At the MACE-MPA-0 (machine-learned potential) level, a V$_{O}$ (q = 0) center (next to 2 Ge and 1 Si) in SnGe$_{2}$SiO$_{8}$ in No. 12 (36-atom cell, from the pure elements) shows a formation energy of 3.9 eV.
According to hybrid DFT (HSE06), monoclinic NiP$_{2}$(001) in No. 15 (7.3 Å film) has a work function of 5.0 eV.
According to HSE03, Na$_{4}$Mg$_{4}$Sb$_{3}$P in No. 8 has a calculated band gap of 0.9 eV.
According to PET-OMAD-S (machine-learned potential), intermetallic MgCu$_{3}$ in No. 166 (remark: without LO-TO splitting) has a highest zone-center phonon frequency of 289 cm⁻¹.
At the DFT (PBE) level, YInGeSiO7 in P1 shows a mean distance from In to its 6 nearest neighbours of 2.205 Å.
At the GLLB-SC level, a two-dimensional (2D) nanosheet of Sn$_{2}$Ge$_{2}$SSe$_{3}$ in No. 6 (1 layer) shows a calculated smallest direct gap of 1.799 eV.
At the PBE+D3(BJ) level, a Hg$_{In}$ center (site 3 of 4) in ordered InSe$_{0.75}$S$_{0.25}$ in No. 156 (1 in 16) (remark: doubtful) shows a substitution energy of 1.1 eV.
At the DFT (PBEsol) level, BaCd2P2 in C2/m shows a lattice constant a of 7.564 Å, a lattice constant b of 4.369 Å, a lattice constant c of 7.467 Å, a density of 5.707 g/cm³, a mean distance to the nearest neighbour of 2.751 Å and a mean distance from Ba to its 6 nearest neighbours of 3.206 Å.
According to PBE0, W2MoSiGe5 in C2 has a calculated band gap of 0.0 eV.
Experimentally, Sn (I41/amd) has a mean surface energy of 0.68 J/m² (polycrystal). At the DFT (LDA) level, the (100) facet of white tin (Sn) (14.5 Å film) shows a surface energy of 0.6 J/m².
Experiment gives Ga2O3 (C2/m) a volume of 10.44 Å³/atom (273 K, diffraction). At the DFT (PBE) level, β-Ga$_{2}$O$_{3}$ shows a volume of 11 Å³ per atom.
According to PBE+D3(BJ), SbAsNb2O8 in Pm has a mean electron effective mass of 1.72 electron masses.
At the SevenNet-l3i5 (machine-learned potential) level, the (11-20) surface of ScGaO3 in R-3 (7.8 Å film) shows a surface energy of 1.2 J/m².
At the PET-OMAD-S (machine-learned potential) level, the (001) facet of molybdenum chromium silicide (MoCr$_{2}$Si$_{6}$) in No. 21 (12.9 Å film) shows a surface energy of 1.9 J/m².
According to DFT (LDA), h-TiAl$_{2}$(010) (6.0 Å film) has a mean distance to the nearest neighbour of 2.689 Å, a distance between the film's outermost nuclei of 4.157 Å and a shortest distance between two atoms of 2.644 Å.
Measurements on NaCl (Fm-3m) find an electron affinity of 0.5 eV. At the DFT (r2SCAN) level, the (110) facet of sodium chloride (NaCl) (18.1 Å film) shows an electron affinity of 1.4 eV.